First-principles data

TiNb2N3 (P-3m1); PET-OMAD-S (machine-learned potential); VRH shear modulus G 135.6 GPa; Young's modulus (Voigt–Reuss–Hill average) 351.8 GPa; elastic modulus C11 457.2 GPa; elastic modulus C12 157.2 GPa; elastic modulus C13 240.1 GPa; elastic modulus C33 409.6 GPa
CuAu-ordered In0.5Ga0.5Sb; optB88-vdW; VRH shear modulus G 21.06 GPa; Young's modulus (Voigt–Reuss–Hill average) 53.89 GPa; elastic modulus C11 70.96 GPa; elastic modulus C12 20.16 GPa; elastic modulus C13 30.77 GPa; elastic modulus C33 61.54 GPa
CoCuAl2 intermetallic (R3m, No. 160); PET-OMat-S (machine-learned potential); VRH shear modulus G 49.45 GPa; Young's modulus (Voigt–Reuss–Hill average) 129.8 GPa; elastic modulus C11 168.7 GPa; elastic modulus C12 97.76 GPa; elastic modulus C13 67.17 GPa; elastic modulus C33 238.0 GPa
Ag (Fm-3m); PET-OMAD-S (machine-learned potential); VRH shear modulus G 40.62 GPa; Young's modulus (Voigt–Reuss–Hill average) 108.8 GPa; elastic modulus C11 148.2 GPa; elastic modulus C12 94.60 GPa; elastic modulus C44 53.71 GPa; Hill-averaged Poisson ratio 0.339; vs expt.: shear modulus 27 GPa, Young's modulus 75.8 GPa (fcc, average), C11 122.2 GPa (fcc, single crystal, 298 K, adiabatic), C12 93 GPa (single crystal, 300 K), C44 46.1 GPa (fcc, 298 K), Poisson's ratio 0.37 (polycrystal, 295 K)
rocksalt BaSe; PBE; VRH shear modulus G 21.28 GPa; Young's modulus (Voigt–Reuss–Hill average) 53.34 GPa; elastic modulus C11 80.22 GPa; elastic modulus C12 13.94 GPa; elastic modulus C44 15.70 GPa
Ru3IrO8 (C2/m); GFN1-xTB (tight binding); VRH shear modulus G 66.25 GPa; Young's modulus (Voigt–Reuss–Hill average) 176.1 GPa; Hill-averaged Poisson ratio 0.329; polycrystalline longitudinal sound velocity 5.703 km/s; shear sound speed (polycrystalline) 2.878 km/s; Debye characteristic temperature from elastic data 434.8 K
LiPbBr3 (Pm-3m); SevenNet-l3i5 (machine-learned potential); VRH shear modulus G 6.40 GPa; Young's modulus (Voigt–Reuss–Hill average) 17.06 GPa; elastic modulus C11 43.14 GPa; elastic modulus C12 3.92 GPa; elastic modulus C44 2.31 GPa; Hill-averaged Poisson ratio 0.333
AgCd2AlTe4 (silver cadmium aluminum telluride) (Amm2, No. 38); MACE-MPA-0 (machine-learned potential); VRH shear modulus G 11.59 GPa; Young's modulus (Voigt–Reuss–Hill average) 31.34 GPa; highest Γ-point phonon frequency of the simulation cell 287.3 cm-1; energy relative to the ordered Pmm2 structure -13.99 meV per atom; Hill-averaged Poisson ratio 0.352; polycrystalline longitudinal sound velocity 3.113 km/s
NiCu2Al2 (R3m); EAM (force field) (remark: doubtful: it relaxed to a cell whose proportions differ from the given one's by over 8%); VRH shear modulus G 24.75 GPa; Young's modulus (Voigt–Reuss–Hill average) 67.23 GPa; elastic modulus C11 117.7 GPa; elastic modulus C12 59.27 GPa; elastic modulus C13 53.35 GPa; elastic modulus C33 145.4 GPa
Mg3PdAu8 intermetallic (P-4m2, No. 115); EAM (force field); VRH shear modulus G 31.99 GPa; Young's modulus (Voigt–Reuss–Hill average) 88.21 GPa; elastic modulus C11 166.3 GPa; elastic modulus C12 90.95 GPa; elastic modulus C13 105.2 GPa; elastic modulus C33 156.3 GPa
Mg4V2O9 (magnesium vanadium oxide) (P-3c1, No. 165); PET-MAD-S 1.6 (machine-learned potential); VRH shear modulus G 77.06 GPa; Young's modulus (Voigt–Reuss–Hill average) 199.3 GPa; elastic modulus C11 296.3 GPa; elastic modulus C12 120.1 GPa; elastic modulus C13 79.20 GPa; elastic modulus C33 297.6 GPa
InGa4AlN6 (indium gallium aluminum nitride) (P3m1, No. 156); SevenNet-l3i5 (machine-learned potential); VRH shear modulus G 83.76 GPa; Young's modulus (Voigt–Reuss–Hill average) 214.5 GPa; elastic modulus C11 286.0 GPa; elastic modulus C12 118.8 GPa; elastic modulus C13 84.73 GPa; elastic modulus C33 317.2 GPa
2H-WTe2 (P63/mmc); r2SCAN+rVV10; VRH shear modulus G 32.35 GPa; Young's modulus (Voigt–Reuss–Hill average) 76.66 GPa; elastic modulus C11 139.1 GPa; elastic modulus C12 28.19 GPa; elastic modulus C13 11.38 GPa; vs expt.: WTe2 (Pmn21): Young's modulus 149.1 GPa (monolayer)
Hg6STe5 (P-4m2); PET-MAD-S 1.6 (machine-learned potential); VRH shear modulus G 12.73 GPa; Young's modulus (Voigt–Reuss–Hill average) 34.58 GPa; elastic modulus C11 62.97 GPa; elastic modulus C12 22.67 GPa; elastic modulus C13 36.01 GPa; elastic modulus C33 49.68 GPa
ordered ZnSe0.5Te0.5 (R3m, No. 160); PBE; VRH shear modulus G 24.54 GPa; Young's modulus (Voigt–Reuss–Hill average) 63.22 GPa; elastic modulus C11 87.26 GPa; elastic modulus C12 32.67 GPa; elastic modulus C13 28.13 GPa
InGa2AlO6 (Cm); MACE-MPA-0 (machine-learned potential); VRH shear modulus G 63.13 GPa; Young's modulus (Voigt–Reuss–Hill average) 164.7 GPa; Hill-averaged Poisson ratio 0.305; polycrystalline longitudinal sound velocity 6.407 km/s; shear sound speed (polycrystalline) 3.396 km/s; Debye characteristic temperature from elastic data 501.4 K
β-Sn3N4 (P63/m); r2SCAN; VRH shear modulus G 38.39 GPa; Young's modulus (Voigt–Reuss–Hill average) 104.5 GPa; elastic modulus C11 165.5 GPa; elastic modulus C12 113.0 GPa; elastic modulus C13 78.02 GPa; vs expt.: Sn3N4 (γ, spinel, Fd-3m): shear modulus 64 GPa (nanoindentation)
Cd2SnS2Se (P3m1); PET-OMAD-S (machine-learned potential); VRH shear modulus G 13.56 GPa; Young's modulus (Voigt–Reuss–Hill average) 35.19 GPa; elastic modulus C11 73.17 GPa; elastic modulus C12 48.72 GPa; elastic modulus C13 7.65 GPa; elastic modulus C33 31.34 GPa
ordered Sn1.5Ge0.5C (P3m1, No. 156); PET-OMat-S (machine-learned potential); VRH shear modulus G 34.39 GPa; Young's modulus (Voigt–Reuss–Hill average) 89.35 GPa; elastic modulus C11 114.7 GPa; elastic modulus C12 37.65 GPa; elastic modulus C13 59.75 GPa; elastic modulus C33 133.4 GPa
Ru2Co2PdNi3 intermetallic (Pmm2, No. 25); PET-OMat-S (machine-learned potential); VRH shear modulus G 86.96 GPa; Young's modulus (Voigt–Reuss–Hill average) 226.4 GPa; Hill-averaged Poisson ratio 0.302; polycrystalline longitudinal sound velocity 5.481 km/s; shear sound speed (polycrystalline) 2.922 km/s; Debye characteristic temperature from elastic data 421.3 K
WVGe2Si2 (P4mm, No. 99); MACE-MPA-0 (machine-learned potential); VRH shear modulus G 123.4 GPa; Young's modulus (Voigt–Reuss–Hill average) 297.6 GPa; elastic modulus C11 309.5 GPa; elastic modulus C12 116.6 GPa; elastic modulus C13 80.32 GPa; elastic modulus C33 342.0 GPa
Au3PdCu4Sn4 intermetallic (Amm2, No. 38); SevenNet-l3i5 (machine-learned potential); VRH shear modulus G 18.24 GPa; Young's modulus (Voigt–Reuss–Hill average) 51.42 GPa; Hill-averaged Poisson ratio 0.409; polycrystalline longitudinal sound velocity 3.332 km/s; shear sound speed (polycrystalline) 1.304 km/s; Debye characteristic temperature from elastic data 166.7 K
Si; CHGNet 0.3.0 (machine-learned potential); VRH shear modulus G 42.05 GPa; Young's modulus (Voigt–Reuss–Hill average) 105.2 GPa; elastic modulus C11 118.7 GPa; elastic modulus C12 46.04 GPa; elastic modulus C44 46.39 GPa; Hill-averaged Poisson ratio 0.251; vs expt.: shear modulus 68.1 GPa (isotropic-solid value), Young's modulus 179 GPa (single crystal, 298 K, whisker), C11 165.6 GPa (300 K), C12 63.9 GPa (diamond, single crystal, pure), C44 79.62 GPa (cubic, single crystal, 298 K), Poisson's ratio 0.22 (diamond, single crystal)
ordered Sc0.5Ga0.5N (R-3m, No. 166); AM05; VRH shear modulus G 112.7 GPa; Young's modulus (Voigt–Reuss–Hill average) 287.4 GPa; elastic modulus C11 422.1 GPa; elastic modulus C12 127.0 GPa; elastic modulus C13 99.14 GPa
ordered ZnS0.5Se0.5 (P-4m2, No. 115); PBEsol; VRH shear modulus G 31.50 GPa; Young's modulus (Voigt–Reuss–Hill average) 82.40 GPa; relative energy vs. the Cm polymorph 2.88 meV per atom
B2NP (R3m, No. 160); MACE-MPA-0 (machine-learned potential); VRH shear modulus G 115.1 GPa; Young's modulus (Voigt–Reuss–Hill average) 293.6 GPa; elastic modulus C11 327.2 GPa; elastic modulus C12 125.7 GPa; elastic modulus C13 146.8 GPa; elastic modulus C33 521.4 GPa
IrNiGeSi (Pm, No. 6); MACE-MPA-0 (machine-learned potential); VRH shear modulus G 72.51 GPa; Young's modulus (Voigt–Reuss–Hill average) 190.5 GPa
NaCs3BrICl2 (P4/mmm, No. 123); PET-OMat-S (machine-learned potential); VRH shear modulus G 5.50 GPa; Young's modulus (Voigt–Reuss–Hill average) 14.16 GPa; elastic modulus C11 22.49 GPa; elastic modulus C12 3.22 GPa; elastic modulus C13 5.01 GPa; elastic modulus C33 29.56 GPa
SrCrO4 (strontium chromium oxide) (I41/amd, No. 141); MACE-MPA-0 (machine-learned potential); VRH shear modulus G 15.19 GPa; Young's modulus (Voigt–Reuss–Hill average) 41.74 GPa; elastic modulus C11 93.34 GPa; elastic modulus C12 17.43 GPa; elastic modulus C13 37.15 GPa; elastic modulus C33 151.3 GPa
Mo; CHGNet 0.3.0 (machine-learned potential); VRH shear modulus G 48.16 GPa; Young's modulus (Voigt–Reuss–Hill average) 136.9 GPa; elastic modulus C11 366.6 GPa; elastic modulus C12 254.4 GPa; elastic modulus C44 43.48 GPa; Hill-averaged Poisson ratio 0.422; vs expt.: shear modulus 117 GPa (297 K), Young's modulus 332 GPa (nanoindentation), C11 460 GPa (bcc, single crystal, 298 K), C12 176 GPa (single crystal, 293 K, ultrasonic), C44 110 GPa (bcc, single crystal, 298 K), Poisson's ratio 0.31 (bcc, 298 K)
Ga5AlAs6 (gallium aluminum arsenide) (R3, No. 146); PET-MAD-S 1.6 (machine-learned potential); VRH shear modulus G 40.15 GPa; Young's modulus (Voigt–Reuss–Hill average) 100.0 GPa; elastic modulus C11 124.6 GPa; elastic modulus C12 43.14 GPa; elastic modulus C13 27.56 GPa; elastic modulus C33 144.9 GPa
Mg3Y2Sb4 (magnesium yttrium antimonide) (P-43m, No. 215); MACE-MPA-0 (machine-learned potential); VRH shear modulus G 5.32 GPa; Young's modulus (Voigt–Reuss–Hill average) 15.32 GPa; elastic modulus C11 65.97 GPa; elastic modulus C12 32.13 GPa; elastic modulus C44 1.79 GPa; Hill-averaged Poisson ratio 0.441